Calculated properties

* tetragonal Ba4 Hg1 (I4/m), on the lattice of Ba4Zn: PBEsol calculated band gap 0.00 eV
* rhombohedral Mo2 Pd1 Se3 Te3 (R3): HSE06 calculated band gap 0.00 eV
* Ba5Ta4O15 (P-3m1), +3% biaxial strain in the (0001) plane, other dimensions held: SOGGA11 calculated band gap 3.31 eV [measured: Ba5Ta4O15 (P-3m1): band gap = 4.06 eV (undoped)]
* MoAl2 (Cmmm): MN15-L calculated band gap 0.00 eV [measured: MoAl2 (phase not stated): band gap = 0 eV (metallic, no gap)]
* Mo2WAl (P4/mmm): PBEsol+DMFT calculated band gap 0.00 eV
* orthorhombic Mg3 O4 Zn1 (Cmmm): GW (G0W0 from HSE06) calculated band gap 6.49 eV
* rhombohedral Mg1 Te1 (R3̄m): HSE06+D3(BJ) calculated band gap 2.48 eV [measured: Mg1 Te1 (phase not stated): band gap = 3.6 eV]
* Ba3In2O6 (I4/mmm), +1% biaxial strain in the (110) plane: M08-SO calculated band gap 4.37 eV [measured: unstrained Ba3In2O6 (tetragonal, I4/mmm): band gap = 2.8 eV (powder)]